Band gap: calculated and measured

### BaOs4Sb12 (Im-3)
| source | value | notes |
|---|---|---|
| lab | 0 eV | filled skutterudite, a metal, no gap |
| r2SCAN+rVV10 | 0.00 eV | calculated |
| r²SCAN | 0.00 eV | calculated |

### CaF2 (Fm-3m)
| source | value | notes |
|---|---|---|
| lab | 12.0 eV | - |
| lab | 12.6 eV | - |
| LDA | 7.08 eV | calculated |
| PBE | 7.14 eV | calculated |
| PBEsol | 7.21 eV | calculated |
| PBE0 | 10.13 eV | calculated |
| GW (G0W0 from r2SCAN) | 10.82 eV | calculated |
| GW (G0W0 from PBEsol) | 10.64 eV | calculated |
| HSE06 | 9.45 eV | calculated |
| GW (G0W0 from LDA) | 10.75 eV | calculated |

### CePtIn (P-62m)
| source | value | notes |
|---|---|---|
| lab | 0 eV | a metal, no gap |
| HSE06 | 0.00 eV | calculated |
| RPBE+SOC | 0.00 eV | calculated |
| PBEsol | 0.00 eV | calculated |
| TM | 0.00 eV | calculated |
| r²SCAN | 0.00 eV | calculated |
| LDA | 0.00 eV | calculated |
| PBE | 0.00 eV | calculated |
| OFR2 | 0.00 eV | calculated |

### KZn2(BO3)Br2 (R32)
| source | value | notes |
|---|---|---|
| lab | 6.01 eV | optical gap, UV absorption edge |
| TASK | 5.92 eV | calculated |
| MS1 | 4.17 eV | calculated |
| r²SCAN | 4.30 eV | calculated |
| PBEsol | 3.74 eV | calculated |
| DSH | 7.55 eV | calculated |
| evGW0 | 7.21 eV | calculated |
| PBEsol+U | 3.98 eV | calculated |
| HSE06 | 5.41 eV | calculated |